Task: estimate the SevenNet-l3i5+D3(BJ) (machine-learned potential) result for cubic perovskite MgTiO$_3$.
Answer: modulus of rigidity (Hill average) 85.60 GPa, VRH Young's modulus 223.1 GPa, c$_{11}$ 355.6 GPa, c$_{12}$ 105.2 GPa, c$_{44}$ 66.08 GPa and Poisson's ratio (Voigt–Reuss–Hill average) 0.303

Task: estimate the LDA result for α-PbF2 (Pnma).
Answer: calculated minimum direct band gap 4.394 eV
Experiment gives PbF2 (CaF2 type, Fm-3m) a band gap of 5.0 eV (approximate).

Task: estimate the LDA result for PbHgSeTe (P6$_3$mc, no. 186) (remark: doubtful).
Answer: average electronic part of the relative permittivity 13.05 and orientationally averaged refractive index in the long-wavelength limit 3.613

Q: What does MS2 give for InAlSb$_2$ (P3m1, no. 156)?
A: The atomic volume is 31.7 A^3/atom.

Q: What does PBEsol give for Hf2NbTiO8 (P-42m) (remark: doubtful: the cell may not be fully relaxed)?
A: The c-axis lattice parameter is 4.962 Å, the shortest Ti nearest-neighbour distance is 1.864 Å and the distance from titanium to the furthest atom in its first coordination sphere is 1.864 Å.

Q: What does PBEsol give for PbVO2Se (P4/mmm) (remark: doubtful)?
A: The maximum atom-resolved spin moment is 0.884 Bohr magnetons.

Q: What does SevenNet-l3i5 (machine-learned potential) give for NbVN2 (Pmm2) (+0.8% biaxial strain in the (001) plane)?
A: The atomic volume is 10.1 A^3/atom.

Task: estimate the PBEsol result for hexagonal-diamond Ge ((10$\bar{1}$0)-plane biaxial strain: -1.6%) (remark: doubtful: the k-mesh, or the interpolation on it, may be too coarse; without LO-TO splitting).
Answer: top zone-centre optical mode 295 cm⁻¹
Experimentally, unstrained Ge (4-layer polytype, P63/mmc) has a highest zone-centre phonon of 299 cm⁻¹ (powder, Raman).

Task: estimate the EAM (force field) result for Ti$_3$Cu (Pm$\bar{3}$n, no. 223).
Answer: minimum optical phonon frequency ω$_{min}$ at the Γ point (imaginary modes negative) 67.92 cm⁻¹

Task: estimate the AM05+U result for BaSrHfTiO6 (Pmmm).
Answer: atomic volume 13.3 A^3/atom

Q: What does SevenNet-l3i5 (machine-learned potential) give for Y$_2$ScAlO$_6$ (P$\bar{6}$m2, no. 187) (at 9 GPa)?
A: The atomic volume is 12.4 A^3/atom.

Q: What does LDA (VWN) give for HfSnS$_4$ (P$\bar{3}$m1, no. 164)?
A: The effective mass of electrons is 0.43 m_0.

Task: estimate the PBEsol result for Na$_2$Li$_2$OSe (R3m, no. 160) (constrained to the Na$_2$Li$_2$OTe lattice) (remark: doubtful).
Answer: hole effective mass (harmonic mean over directions) 0.691 m_0

Task: estimate the MACE-MPA-0 (machine-learned potential) result for H$_2$CdSnO$_4$ (Pm, no. 6).
Answer: E$_{form}$ -1.45 eV/atom

Task: estimate the PBE+U result for Li$_5$CoO$_4$ (Aea2, no. 41).
Answer: magnetic moment per atom 0.40 μB/atom

Q: What does PBE give for AsNbO$_4$ (Pmn2$_1$, no. 31) (remark: doubtful)?
A: The hole effective mass (harmonic mean over directions) is 1.553 m_0.

Q: What does PET-OMat-S (machine-learned potential) give for MnPb (P213)?
A: The E$_{form}$ is 0.44 eV/atom.

Task: estimate the LDA result for InBNP (P-6m2) (on the lattice of GaBNP).
Answer: density of electronic states g(E) within roughly 0.2 eV on either side of the Fermi level 0.121 states/eV per atom

Task: estimate the GW (G₀W₀@PBE) result for LuF3 (P-3m1) (at 12 GPa) (remark: doubtful).
Answer: calculated E$_g$ 7.21 eV

Task: estimate the PBE result for GeSi$_5$C$_6$ (P31m, no. 157).
Answer: E$_{form}$ -0.16 eV/atom

Q: What does PBEsol give for CLYC (Cs$_2$LiYCl$_6$) (+2% uniaxial strain parallel to [110]) (remark: doubtful)?
A: The hole effective mass (harmonic mean over directions) is 1.515 m_0.

Q: What does PET-MAD-S 1.6 (machine-learned potential) give for TaNbP2 (P-6)?
A: The c$_{11}$ is 141.0 GPa, the c$_{12}$ is 155.0 GPa, the c$_{13}$ is 98.08 GPa, the c$_{33}$ is 191.6 GPa and the c$_{44}$ is 65.89 GPa.

Task: estimate the PBE result for CsCl-type CuZr ((111)-plane biaxial strain: +1.5%).
Answer: a-axis length 3.289 Å, D$_{calc}$ 7.228 g/cc, average nearest-neighbor distance 2.794 Å, shortest Zr nearest-neighbour distance 2.794 Å, distance from zirconium to the furthest atom in its first coordination sphere 2.866 Å and lattice strain perpendicular to the (111) planes -1.341 %
When unstrained CuZr (amorphous) is measured, the density is 7.3 g/cm³ (melt-spun metallic glass ribbon). When unstrained CuZr (CsCl type, Pm-3m) is measured, a = 3.262 Å.

Task: estimate the LDA result for TiTaCo$_6$ (P4/mmm, no. 123) ((100)-plane biaxial strain: +3%).
Answer: density of electronic states g(E) within roughly 0.2 eV on either side of the Fermi level 1.384 states/eV per atom, spin polarisation of the electronic states near the Fermi level -11.00 % and maximum atom-resolved spin moment 0.322 Bohr magnetons